Simulation summary

- Cr2Sr3Ge3O12 [Ia-3d]: r2SCAN+rVV10 largest atomic moment 2.44 μB, magnetisation 0.00 T, lead of parallel spins over the best other order -3 meV per magnetic atom
- LaPrNi8Ru2 [Pmma], (001) surface: DFT-r2SCAN surface energy 1.78 J/m²
- SnTi2B2 [P-6m2], (0001)-oriented surface, slab: large: DFT-r2SCAN adsorption energy of H by r2SCAN -1.34 eV, adsorption energy of CH3 by r2SCAN -0.80 eV, adsorption energy of H less that of CH3 by r2SCAN -0.54 eV
- PON [I2_12_12_1]: DFT-HSE06 calculated band gap 6.69 eV
- ordered MoTe1.5Se0.5 [P2_1/m]: r2SCAN+rVV10 formation energy -0.40 eV per atom
- 3R-FeAgO2: r2SCAN+U magnetic moment 0.00 μB per atom
- Ru3Ta2La [R3m]: DFT-r2SCAN surface energy of the lowest termination of the easiest face 0.66 J/m², work function of the lowest termination of the easiest face 2.59 eV
- Pd4LaB [Pnma], (1 0 1)-oriented surface: DFT-r2SCAN surface energy 1.41 J/m²
- Mg9W12(OH)2S24IBr9Cl6 [P3]: DFT-HSE06 calculated band gap 2.17 eV
- NaMgSnPS [P63mc]: DFT-HSE06 calculated least direct gap 2.16 eV
- Y10CsO10 [I4/mmm]: r2SCAN+rVV10 magnetic moment 0.00 μB per atom
- GaNb3O6 [P63/mcm], (0001) surface: DFT-r2SCAN (remark: may be polar) surface energy 0.58 J/m²
- Zn2MgRb2Si2H10 [P-1]: DD-RSH-CAM with spin-orbit coupling calculated excess of the least direct gap over the band gap by DD-RSH-CAM 0.12 eV
- Y7HfW7SiO32 [P1]: r2SCAN+U (remark: the magnetic order is undecided) largest atomic moment 0.45 μB, magnetisation 0.14 T, lead of parallel spins over the best other order 0.0 meV per magnetic atom
- siliceous ferrierite (SiO2) [Immm]: DFT-r2SCAN volume 18.8 Å³ per atom; vs measured: SiO2 (P3221): volume 13.03 Å³/atom (diffraction)
- AuGd15Ca8O32 [C2/m]: DFT-r2SCAN volume 16.4 Å³ per atom
- Ba3SiTe5 [P4/ncc]: SCAN volume 37.8 Å³ per atom
- Bi4Hg2Pt3Pd2 [R-3m], (0001)-oriented surface: RPBE (remark: on (0001), next to Bi and Pd) barrier to splitting gaseous O2 in RPBE 0.40 eV, transition-state energy for splitting O2 in RPBE 0.40 eV
- In4As3P [P-43m]: r2SCAN+rVV10 magnetic moment 0.00 μB per atom
- Ba2Ge2BN [P21/m]: r2SCAN+rVV10 density 4.99 g/cm³, energy above competing phases 13 meV/atom, cohesive energy 4.90 eV/atom, states at Fermi level 0.16 per eV per atom
- CsTaO3 [P21/c]: r2SCAN+rVV10 magnetic moment 0.00 μB per atom
- TcIn22Sc8CdS48 [R3]: DFT-r2SCAN volume 21.9 Å³ per atom
- Hg2Ta3Zr2C4 [P-3m1]: DFT-r2SCAN density 12.35 g/cm³, cohesive energy 6.71 eV/atom, states at Fermi level 0.255 per eV per atom
- Ti2CuSb3 [P-4m2]: DFT-r2SCAN formation energy -0.33 eV per atom